With PET-OMat, on slabs that it relaxed and DFT didn't, we obtain for LaCaS$_2$F (#129) an area-weighted surface energy ⟨γ⟩ from the Wulff construction (MLIP-relaxed slabs, no DFT relaxation) of 0.45 J/m^2, an area fraction of the dominant facet family in the Wulff shape (slabs relaxed by MLIP only) of 62 %, a Wulff shape flatness (slabs relaxed with an MLIP only) of 1.43, an elongation ratio of the Wulff construction (ML-potential-relaxed slabs, no DFT relaxation) of 1 and an equilibrium morphology sphericity from slabs optimized solely with a machine learning force field of 0.84. With r2SCAN, we obtain for wolframite-type TaScO$_4$ (#13) a calculated electronic band gap of 4.6 eV. With r2SCAN, we obtain for Pr$_2$SiO$_4$CN$_2$ (#2) an enthalpy of formation of -2.6 eV atom⁻¹. With r2SCAN, we obtain for RuSi$_{53}$ (#216) a volumetric mass density of 2.43 g cm⁻³ and a cohesive energy (E$_{coh}$) of 4.68 eV atom⁻¹. Calculations on SnZnAg$_2$S$_4$ (#82) with HSE06 yield a calculated electronic band gap of 1.6 eV. Calculations on VCl3 (R-3) with r2SCAN+rVV10 yield a calculated electronic band gap of 0.6 eV. In experiments on VCl3 (R-3), the band gap is 2.08 eV (film, 1 layer, 4.3 K, scanning tunnelling spectroscopy). With r2SCAN, we obtain for GdPt (Pnma) a volumetric mass density of 12.94 g cm⁻³, an energy relative to the most stable decomposition products of -94 meV per atom, a cohesive energy (E$_{coh}$) of 6.13 eV atom⁻¹ and a density of states at the Fermi level of 0.53 per eV per atom. Calculations on Heusler SnZrPd$_2$ with r2SCAN yield an enthalpy of formation of -0.8 eV atom⁻¹. With r2SCAN, we obtain for InRh$_3$Ba$_2$ (#8) an enthalpy of formation of -0.3 eV atom⁻¹. With r2SCAN, we obtain for Li2SeO4 (I-42d) an atomic volume of 12 Å³/atom. Experimentally, Li2SeO4 (R-3) has a volume of 12.41 Å³/atom (diffraction). With PBE, we obtain for the (010) surface of LaRh (Cmcm) a work function φ of 2.8 eV. Calculations on CoS$_2$ (#58) with r2SCAN yield an enthalpy of formation of -0.5 eV atom⁻¹. In experiments on CoS2 (Pa-3), the formation enthalpy is -153 kJ/mol. With r2SCAN+rVV10, we obtain for Li2Al2TeO7 (R32) a volumetric mass density of 3.37 g cm⁻³, an energy relative to the most stable decomposition products of 288 meV per atom and a cohesive energy (E$_{coh}$) of 4.92 eV atom⁻¹. With r2SCAN, we obtain for interstitial H in Mg2Zr (P4/nmm) a binding energy for single-H insertion of 0.68 eV, a change in cell volume induced by one extra hydrogen atom of 0.3 Å3 and a change in total magnetic moment of the cell on adding one H atom of 0.00 μB. Calculations on Al$_5$Be$_4$B$_{11}$O$_{28}$ (#1) with r2SCAN yield a r2SCAN electronic dielectric constant of 2.73. Calculations on SnYF$_7$ (#14) with r2SCAN yield a calculated electronic band gap of 6.2 eV. With PBE, we obtain for Pb$_2$Rh$_2$K (#139) an enthalpy of formation of 0.0 eV atom⁻¹. With r2SCAN, we obtain for RhCuTe$_2$ (#164) a volumetric mass density of 8.58 g cm⁻³, an energy relative to the most stable decomposition products of 109 meV per atom, a cohesive energy (E$_{coh}$) of 3.71 eV atom⁻¹ and a density of states at the Fermi level of 0.34 per eV per atom. Calculations on GeF(OEt)3, 200 °C with B3LYP-D3(BJ) yield an energy change for the reaction on oxide of -0.21 eV. Calculations on BiNaCl$_6$ (#148) with vdW-DF3-opt2 yield a net magnetization of 0.0 μB/atom. Calculations on a (10$\bar{1}$0)-oriented surface of Sn$_2$AgPd (#164) with RPBE yield a DFT-RPBE adsorption energy E$_{ads}$ of C of 4.13 eV, a CH$_3$ adsorption energy (RPBE) of 0.85 eV and a RPBE adsorption energy difference ΔE_C − ΔE_CH$_3$ of 3.28 eV. With PBEsol, we obtain for 0.7 µm of AlInP2, doped to 1e15 cm⁻³ an energy relative to the constituent binaries of 10.8 meV per atom. Calculations on a (001)-oriented surface of TiZrAs (#139) with RPBE yield a dissociative adsorption barrier of gas-phase NH$_3$ (RPBE) of 0.46 eV, a RPBE energy barrier for NH$_3$ dissociation from the molecularly adsorbed state of 1.03 eV, a transition-state energy E$_{TS}$ for dissociative adsorption of NH$_3$ with the RPBE functional of 0.46 eV, a RPBE molecular adsorption energy of NH$_3$ of -0.58 eV and an E$_{ads}$(dissociated NH$_3$, adjacent fragments, RPBE) of -1.39 eV. With HSE06, we obtain for RbScTe2 (R-3m) a calculated direct band gap of 2.27 eV.